DFT results

We ran r²SCAN on monoclinic O6 Ru1 Y2 in P21/c, monoclinic and found that its dE_g/dP is -13.3 meV/GPa, its theoretical hydrostatic deformation potential of the gap (dE_g/dlnV) is 0.91 eV, its theoretical volume deformation potential of the minimum direct band gap is 1.31 eV, its volume scaling exponent of the magnetic moment is 0.23 and its bulk modulus under hydrostatic loading is 68.3 GPa. We ran r²SCAN on Rb2KIrH6 in Fm-3m and found that its dE_g/dP is 106 meV/GPa, its theoretical hydrostatic deformation potential of the gap (dE_g/dlnV) is -2.90 eV, its theoretical volume deformation potential of the minimum direct band gap is -3.13 eV and its bulk modulus under hydrostatic loading is 27.4 GPa. When monoclinic N6 Sc1 W2 Y1 in C2/c, monoclinic is calculated with r²SCAN, the dE_g/dP is 19.0 meV/GPa, the theoretical hydrostatic deformation potential of the gap (dE_g/dlnV) is -2.22 eV, the theoretical volume deformation potential of the minimum direct band gap is -2.15 eV and the bulk modulus under hydrostatic loading is 117 GPa. We ran r²SCAN on rhombohedral C3 La2 N6 in R-3c, rhombohedral and found that its dE_g/dP is 31.9 meV/GPa, its theoretical hydrostatic deformation potential of the gap (dE_g/dlnV) is -1.95 eV, its theoretical volume deformation potential of the minimum direct band gap is -2.52 eV and its bulk modulus under hydrostatic loading is 61.0 GPa. We ran r²SCAN on Ca7RhN6 in Ibam and found that its dE_g/dP is 3.4 meV/GPa, its theoretical hydrostatic deformation potential of the gap (dE_g/dlnV) is -0.30 eV, its theoretical volume deformation potential of the minimum direct band gap is -0.31 eV, its volume scaling exponent of the magnetic moment is 0.10 and its bulk modulus under hydrostatic loading is 87.7 GPa. When rhombohedral Cl1 F6 K1 in R-3, rhombohedral is calculated with r²SCAN, the dE_g/dP is -4.6 meV/GPa, the theoretical hydrostatic deformation potential of the gap (dE_g/dlnV) is 0.09 eV, the theoretical volume deformation potential of the minimum direct band gap is -0.08 eV and the bulk modulus under hydrostatic loading is 19.9 GPa. When tetragonal Na6 O5 Pb1 in I4mm, tetragonal is calculated with r²SCAN, the dE_g/dP is 59.9 meV/GPa, the theoretical hydrostatic deformation potential of the gap (dE_g/dlnV) is -4.04 eV, the theoretical volume deformation potential of the minimum direct band gap is -4.04 eV and the bulk modulus under hydrostatic loading is 67.5 GPa. When triclinic Cl8 Cs1 H2 Sb1 in P-1, triclinic is calculated with r2SCAN+rVV10, the dE_g/dP is -15.9 meV/GPa, the theoretical hydrostatic deformation potential of the gap (dE_g/dlnV) is 0.18 eV and the bulk modulus under hydrostatic loading is 11.3 GPa. We ran r²SCAN on triclinic Bi3 Na1 O10 V2 in P1, triclinic and found that its dE_g/dP is -11.2 meV/GPa, its theoretical hydrostatic deformation potential of the gap (dE_g/dlnV) is 0.47 eV, its theoretical volume deformation potential of the minimum direct band gap is -0.06 eV and its bulk modulus under hydrostatic loading is 42.3 GPa. When monoclinic Hf2 Mg3 N6 Ti1 in C2/m, monoclinic is calculated with r²SCAN, the dE_g/dP is -4.7 meV/GPa, the theoretical hydrostatic deformation potential of the gap (dE_g/dlnV) is 0.95 eV, the theoretical volume deformation potential of the minimum direct band gap is 0.07 eV and the bulk modulus under hydrostatic loading is 200 GPa. When rhombohedral B2 Cr1 O6 Zn1 in R-3, rhombohedral is calculated with r2SCAN+U, the dE_g/dP is 5.6 meV/GPa, the theoretical hydrostatic deformation potential of the gap (dE_g/dlnV) is -0.98 eV, the theoretical volume deformation potential of the minimum direct band gap is -1.01 eV, the volume scaling exponent of the magnetic moment is 0.62 and the bulk modulus under hydrostatic loading is 173 GPa. Experiment gives MnGa2Se4 (low-pressure tetragonal phase, I-4) a bulk modulus of 44 GPa (high-pressure X-ray diffraction). We ran r2SCAN+rVV10 on MnGa2Se4 in P-42m and found that its dE_g/dP is 35.7 meV/GPa, its theoretical hydrostatic deformation potential of the gap (dE_g/dlnV) is -1.63 eV, its theoretical volume deformation potential of the minimum direct band gap is -2.00 eV, its volume scaling exponent of the magnetic moment is 0.07 and its bulk modulus under hydrostatic loading is 45.6 GPa. When orthorhombic Cl1 Eu1 O3 Se1 in Pnma, orthorhombic is calculated with r²SCAN, the dE_g/dP is 16.4 meV/GPa, the theoretical hydrostatic deformation potential of the gap (dE_g/dlnV) is -0.51 eV, the theoretical volume deformation potential of the minimum direct band gap is -0.52 eV, the volume scaling exponent of the magnetic moment is 0.04 and the bulk modulus under hydrostatic loading is 31.3 GPa. We ran r2SCAN+rVV10 on hexagonal Au6 Rb4 S5 in P-62c, hexagonal and found that its dE_g/dP is -48.3 meV/GPa, its theoretical hydrostatic deformation potential of the gap (dE_g/dlnV) is 1.10 eV, its theoretical volume deformation potential of the minimum direct band gap is 1.10 eV and its bulk modulus under hydrostatic loading is 22.7 GPa. When trigonal C9H16O in P31, trigonal is calculated with r2SCAN+rVV10, the dE_g/dP is 303 meV/GPa, the theoretical hydrostatic deformation potential of the gap (dE_g/dlnV) is -3.38 eV, the theoretical volume deformation potential of the minimum direct band gap is -3.49 eV and the bulk modulus under hydrostatic loading is 11.2 GPa. We ran r2SCAN+rVV10 on monoclinic Mg(ClO4)2·2H2O in C2/m, monoclinic and found that its dE_g/dP is 87.9 meV/GPa, its theoretical hydrostatic deformation potential of the gap (dE_g/dlnV) is -1.61 eV, its theoretical volume deformation potential of the minimum direct band gap is -2.26 eV and its bulk modulus under hydrostatic loading is 18.3 GPa. When rhombohedral Sb3 Sc1 Te6 in R-3m, rhombohedral is calculated with r2SCAN+rVV10, the dE_g/dP is -93.8 meV/GPa, the theoretical hydrostatic deformation potential of the gap (dE_g/dlnV) is 2.59 eV, the theoretical volume deformation potential of the minimum direct band gap is 4.59 eV and the bulk modulus under hydrostatic loading is 27.6 GPa. We ran r²SCAN on monoclinic Ag1 As1 O5 Ti1 in C2/c, monoclinic and found that its dE_g/dP is -25.9 meV/GPa, its theoretical hydrostatic deformation potential of the gap (dE_g/dlnV) is 2.68 eV, its theoretical volume deformation potential of the minimum direct band gap is 2.04 eV and its bulk modulus under hydrostatic loading is 103 GPa. We ran r2SCAN+U on triclinic Cr8 O21 in P-1, triclinic and found that its dE_g/dP is -40.1 meV/GPa, its theoretical hydrostatic deformation potential of the gap (dE_g/dlnV) is 0.98 eV, its theoretical volume deformation potential of the minimum direct band gap is 1.13 eV, its volume scaling exponent of the magnetic moment is 0.05 and its bulk modulus under hydrostatic loading is 24.4 GPa. We ran r²SCAN on tetragonal Ga1 Re1 Si1 in P4/nmm, tetragonal and found that its dE_g/dP is -3.8 meV/GPa, its theoretical hydrostatic deformation potential of the gap (dE_g/dlnV) is 0.83 eV, its theoretical volume deformation potential of the minimum direct band gap is 1.21 eV and its bulk modulus under hydrostatic loading is 221 GPa. When CoSbO4 in Cmmm is calculated with r2SCAN+U, the dE_g/dP is 17.9 meV/GPa, the theoretical hydrostatic deformation potential of the gap (dE_g/dlnV) is -4.24 eV, the theoretical volume deformation potential of the minimum direct band gap is -4.24 eV and the bulk modulus under hydrostatic loading is 237 GPa. We ran r²SCAN on tetragonal O3 Sn1 Sr1 in P4/mbm, tetragonal and found that its dE_g/dP is 72.9 meV/GPa, its theoretical hydrostatic deformation potential of the gap (dE_g/dlnV) is -11.8 eV, its theoretical volume deformation potential of the minimum direct band gap is -11.4 eV and its bulk modulus under hydrostatic loading is 162 GPa. When monoclinic Mg1 O8 V4 in Pm, monoclinic is calculated with r2SCAN+U, the dE_g/dP is 17.8 meV/GPa, the theoretical hydrostatic deformation potential of the gap (dE_g/dlnV) is -2.07 eV, the theoretical volume deformation potential of the minimum direct band gap is -0.59 eV, the volume scaling exponent of the magnetic moment is 0.13 and the bulk modulus under hydrostatic loading is 116 GPa. When tetragonal Be1 F5 K3 in I4/mcm, tetragonal is calculated with r²SCAN, the dE_g/dP is 148 meV/GPa, the theoretical hydrostatic deformation potential of the gap (dE_g/dlnV) is -5.35 eV, the theoretical volume deformation potential of the minimum direct band gap is -5.35 eV and the bulk modulus under hydrostatic loading is 36.3 GPa.